DFT results

ZrPbO4 [I41md, no. 109] was studied in MS1, where its CBM effective mass equals 0.27 m_e.

half-Heusler yttrium platinum antimonide was studied in GGA-PBEsol, where its a-axis length equals 6.529 Å, its calculated density equals 9.686 g cm⁻³, its mean nearest-neighbour (NN) spacing equals 2.827 Å and its average bond length from Y to its 4 closest atoms equals 2.827 Å. Measurements on it find a = 6.538 Å (MgAgAs type).

Nb4N5 [I4/m, no. 87] ((001) plane strained biaxially by +1.6%) was studied in HSEsol, where its calculated energy band gap equals 0.0 eV.

ferric niobate [F222, no. 22] was studied in r2SCAN+rVV10, where its atomic volume equals 12 Å3/atom. As measured, FeNbO4 (P2/c) has a volume of 10.82 Å³/atom (diffraction).

Within r²SCAN, BaMgZnGa2 [I-4m2, no. 119] (+2% strain along [110], no Poisson relaxation) is found to have a mean nearest-neighbour (NN) spacing of 2.856 Å, a minimum first-shell coordination distance d_min of Ga of 2.629 Å and a maximum distance from Ga to its first-shell neighbors of 2.764 Å.

FeCoAl2 [Fm-3m, no. 225] (at 5 gigapascals) was studied in r²SCAN, where its single-crystal elastic constant C44 equals 171.3 GPa, its Hill-averaged Poisson ratio equals 0.219, its speed of sound (longitudinal, polycrystalline) equals 8.164 km/s, its transverse sound velocity v_t of the polycrystalline aggregate equals 4.896 km/s and its elastic Debye temperature θ_D equals 723.5 K.

Within r²SCAN, Fe2AlSi [P4/mmm] (-2.4% biaxial strain in the (100) plane) is found to have an atomic volume of 10 Å3/atom.

W2SO5 [P4mm, no. 99] was studied in HSE, where its atomic volume equals 19 Å3/atom.